First-principles data

DFT (PBEsol) gives palladium lead antimonide (Pd3Pb2Sb) (P63/mmc) a K0 of 107 GPa.

DFT (r2SCAN) gives PaOs2 intermetallic (Cmc21) a K0 of 253 GPa.

r²SCAN+rVV10 gives lead gold fluoride (PbAuF5) (C2/c) a K0 of 23 GPa.

r²SCAN+rVV10 gives KMgHF2 (P4/mmm) a K0 of 63 GPa.

DFT (r2SCAN) gives LuRh2In intermetallic (Fm-3m) a K0 of 154 GPa.

DFT (PBEsol) predicts that titanium tantalum nitride (Ti3Ta3N7) (R3) has a K0 of 284 GPa.

DFT (r2SCAN) gives PtSbAs (P213) a K0 of 133 GPa.

DFT (r2SCAN) gives titanium niobium oxide (Ti4NbO5) (C2/m) a K0 of 201 GPa.

r²SCAN+rVV10 predicts that cobalt scandium oxide (CoScO3) (R3c) has a K0 of 207 GPa.

DFT (r2SCAN) gives lithium copper vanadium selenide (LiCu2VSe4) (P-42m) a K0 of 24 GPa.

r²SCAN+rVV10 gives Zn12GaAl3Sb8Te10 (P1) a K0 of 51 GPa.

DFT (r2SCAN) predicts that CoBe4Al intermetallic (F-43m) has a K0 of 161 GPa.

DFT (r2SCAN) gives hafnium titanium oxide (HfTiO4) (P21/c) a K0 of 206 GPa. When HfTiO4 (columbite-type (alpha-PbO2), disordered cations, Pbcn) is measured, the bulk modulus is 147 GPa (ceramic, 300 K, high-pressure x-ray diffraction).

DFT (r2SCAN) predicts that CaDy3WMn3B16 (Pm) has a K0 of 202 GPa.

DFT (r2SCAN) predicts that HfTaCo (P4/mbm) has a K0 of 184 GPa.

DFT (r2SCAN) predicts that Mn4Fe3Co8Al intermetallic (Pm-3m) has a K0 of 193 GPa.

r²SCAN+U gives chromium molybdenum oxide (CrMoO3) (R-3) a K0 of 214 GPa.

r²SCAN+rVV10 gives NaTlBi2 (P-3m1) a K0 of 23 GPa.

DFT (r2SCAN) predicts that Sc2FeC2 (I4/mmm) has a K0 of 140 GPa.

r²SCAN+rVV10 gives WMoSe4 (P-6m2) a K0 of 51 GPa.

DFT (r2SCAN) predicts that Ba7Cd2Zn4Hf4O21 (I-4m2) has a K0 of 89 GPa.

DFT (r2SCAN) gives lithium copper zinc silicide (Li4CuZnSi2) (P-6m2) a K0 of 52 GPa.

DFT (r2SCAN) gives Zn2TiNbO6 (R-3) a K0 of 119 GPa.

DFT (r2SCAN) gives PdCu4Cd4In (R3m) a K0 of 108 GPa.